{"compound": "Zr-Rh-Cu compound Zr6Rh5Cu", "space_group": "Immm", "method": "r²SCAN", "Cu-site Vzz [×10²¹ V/m²]": 0.20, "asymmetry parameter of the electric field gradient at Cu": 0.72, "Cu quadrupolar coupling constant CQ (absolute value) [MHz]": 1.08, "highest Cu NQR frequency [MHz]": 0.587}
{"compound": "pyrochlore Ti2La2O7", "method": "r²SCAN", "mean Bader atomic volume of lanthanum [Å3]": 17.5, "mean Bader atomic volume of titanium [Å3]": 7.0, "mean Bader atomic volume of oxygen [Å3]": 13.2}
{"compound": "Sr16Mn8O29 (strontium manganese oxide)", "space_group": "P1", "method": "r2SCAN+U", "G [GPa]": 68.4, "Young's modulus [GPa]": 171, "transverse contraction ratio": 0.25, "ρ_calc [g/cm3]": 5.23, "bulk modulus B [GPa]": 113, "universal elastic anisotropy index": 0.06}
{"compound": "Pa2Sn2Se7 (protactinium tin selenide)", "space_group": "Imm2", "method": "r2SCAN+rVV10", "mean Bader atomic volume of protactinium [Å3]": 19.7, "mean Bader atomic volume of tin [Å3]": 23.0, "mean Bader atomic volume of selenium [Å3]": 27.3}
{"compound": "Sc-Ta-Al compound Sc2TaAl9", "space_group": "P4/mmm", "method": "r²SCAN", "electronic DOS at the Fermi energy [per eV per atom]": 0.38}
{"compound": "Ni-Au-Zn compound NiAu4Zn5", "space_group": "P4/mmm", "method": "r²SCAN", "G [GPa]": 25.1, "Young's modulus [GPa]": 71.0, "transverse contraction ratio": 0.42, "ρ_calc [g/cm3]": 13.2, "bulk modulus B [GPa]": 141, "universal elastic anisotropy index": 10}
{"compound": "NiZnSi", "space_group": "P4/nmm", "method": "r²SCAN", "bulk resistivity times mean free path along the axis where the product is largest [×10⁻¹⁶ Ω m²]": 9.34}
{"compound": "Ba2Cu2SeSF2", "space_group": "P4mm", "method": "r²SCAN", "mean atoms-in-molecules (AIM) charge on Ba [e]": 1.57, "mean atoms-in-molecules (AIM) charge on Cu [e]": 0.39, "mean atoms-in-molecules (AIM) charge on Se [e]": -1.08, "mean atoms-in-molecules (AIM) charge on S [e]": -1.15, "mean atoms-in-molecules (AIM) charge on F [e]": -0.85}
{"compound": "FeCoAlGe (iron cobalt aluminum germanide)", "space_group": "F-43m", "method": "r²SCAN", "largest spin magnetic moment in an atom-centered sphere [μ_B]": 1.24}
{"compound": "Rh-Bi compound Rh2Bi5", "space_group": "C2/c", "method": "r2SCAN+rVV10", "DOS at the Fermi level (SOC included) [per eV per atom]": 0.50}
{"compound": "CaMg6MnO8 (calcium magnesium manganese oxide)", "space_group": "P4/mmm", "method": "r2SCAN+U", "splitting between the top valence band and the next same-spin band [eV]": 0.41}
{"compound": "ZrIn2I4Cl2", "space_group": "C2/m", "method": "r2SCAN+rVV10 shifted to the HSE06 gap", "calculated offset of the absorption onset above the band gap [eV]": 0.44, "threshold energy for direct absorption of 10 per micrometer [eV]": 2.76, "absorption coefficient at 589 nm from direct transitions [per μm]": 0.00, "ideal PCE at 0.5 μm absorber thickness (direct transitions only) [%]": 7.5}
{"compound": "C20H18B2N2O12", "space_group": "P-1", "method": "r2SCAN+SOC", "SOC-induced valence-band spin splitting [meV]": 0.00, "valence-band linear Rashba/Dresselhaus spin-splitting coefficient [eV Å]": 0.00, "SOC-induced conduction-band spin splitting [meV]": 0.00, "spin-splitting coefficient α for conduction electrons [eV Å]": 0.00}
{"compound": "K3TbBi2Te6", "space_group": "C2/m", "method": "r2SCAN+rVV10", "splitting of the top two valence bands [eV]": 0.01}
{"compound": "HfSb (hafnium antimonide)", "space_group": "P213", "method": "r²SCAN", "unscreened Drude plasma energy [eV]": 4.10, "lowest plasmon frequency [eV]": 18.01, "solar absorptance at zero transmittance [%]": 50, "visible transmittance T_vis at a film thickness of 10 nm [%]": 25, "absorptive part ε2 of the interband dielectric function averaged from 800 to 2500 nm": 17}
{"compound": "URb2Br2Cl4", "space_group": "C2/m", "method": "r2SCAN+U", "effective density of states in the valence band at 300 K [per cm³]": 5.2e+20, "splitting between the top valence band and the next same-spin band [eV]": 0.02, "energy distance to the opposite-spin VBM [eV]": 1.27}
{"compound": "PbGd2I2 (lead gadolinium iodide)", "space_group": "P-3m1", "method": "r2SCAN+rVV10", "splitting between the top valence band and the next same-spin band [eV]": 0.00}
{"compound": "TaCu2LaBa2O8", "space_group": "P4/mmm", "method": "r2SCAN shifted to the HSE06 gap", "refractive index at 589 nm (E ⊥ c)": 2.49, "refractive index nc at 589 nm": 2.10}
{"compound": "quartz-type BPO4", "space_group": "P3121", "method": "r²SCAN", "G [GPa]": 88.7, "Young's modulus [GPa]": 203, "transverse contraction ratio": 0.15, "ρ_calc [g/cm3]": 3.05, "bulk modulus B [GPa]": 94.2, "universal elastic anisotropy index": 0.42, "lab value": "density = 3.069 g/cm³ (quartz type, X-ray density); BPO4 (I-4): bulk modulus = 56 GPa (powder, high-pressure X-ray diffraction)"}
{"compound": "Rb2LiPuBr5 (rubidium lithium plutonium bromide)", "space_group": "Cmc21", "method": "r2SCAN+U", "E_form [eV atom⁻¹]": -1.9}
{"compound": "Sc3GeC", "space_group": "Pm-3m", "method": "r²SCAN", "plasma frequency ωp [eV]": 3.11, "root-mean-square Fermi velocity [×10⁵ m/s]": 3.70, "ρ·λ [×10⁻¹⁶ Ω m²]": 19.2}
{"compound": "Eu5Re2O12 (europium rhenium oxide)", "space_group": "C2/m", "method": "r²SCAN", "net magnetic moment μ [μB/atom]": 1.7}
{"compound": "K2MgWO2(PO4)2", "space_group": "P41212", "method": "HSE06", "calculated band gap Eg [eV]": 5.0}
{"compound": "Sc2Pt4AlSn", "space_group": "Amm2", "method": "r²SCAN", "DOS at the Fermi level (SOC included) [per eV per atom]": 0.30}